Calculated properties

Formula, Space group, Case, Theory, Remark, Result, experimental value
Al5InN6(010) slab, No. 12, film thickness 4.4 Å, r2SCAN, -, work function Φ 4.4 eV, -
InGaSeTe, Cm, "sheet, 2 layers", PBE+D3(BJ), -, cleavage energy 0.3 J m⁻², -
HfNiGe2(100) slab, No. 31, film thickness 5.8 Å, PBEsol, -, average nearest-neighbor distance 2.507 Å; geometric slab thickness excluding atomic radii 4.420 Å; shortest interatomic distance d_min 2.334 Å, -
1T-SnSSe, -, -, PBEsol+D3(BJ), -, directionally averaged hole effective mass (harmonic mean) 0.634 mₑ, -
rutile SnO2(100) slab, -, film thickness 4.8 Å, PBEsol, -, ionization potential (IP) 8.1 eV, "SnO2 (rutile, P42/mnm): ionisation energy = 8.5 eV"
CuPt-ordered InAlP2, R3m, "(11-20) surface, 8.0 Å film", AM05, doubtful: it includes the strain energy of another functional's geometry, γ_surf 0.7 J m⁻², -
HfRh3(111) slab, No. 221, film thickness 9.0 Å, r2SCAN, -, average nearest-neighbor distance 2.683 Å; geometric slab thickness excluding atomic radii 6.676 Å; shortest interatomic distance d_min 2.678 Å, -
GaAl2Sb3, No. 8, "neutral point defect V_Al (site 1 of 3), 36-atom simulation cell, with respect to the elemental phases", PBEsol, doubtful, E_f 2.2 eV, -
α-MoTe2, -, "neutral point defect V_Mo, 24-atom supercell at +1% equibiaxial strain parallel to (0001), Mo-rich growth conditions", AM05, doubtful: it includes the strain energy of another functional's geometry, E_f 3.1 eV, -
ZrTaIr2Si2, No. 31, -, PET-OMat-S (machine-learned potential), -, lowest optical phonon frequency at Γ (imaginary shown as negative) 87.77 cm-1, -
Ga2NAs, No. 160, -, PBE+D3(BJ), -, DOS near EF (about ±0.2 eV) 0.125 states/eV per atom, -
Ti2AlN MAX phase, -, -, PBE, -, DOS near EF (about ±0.4 eV) 0.446 states/eV per atom, -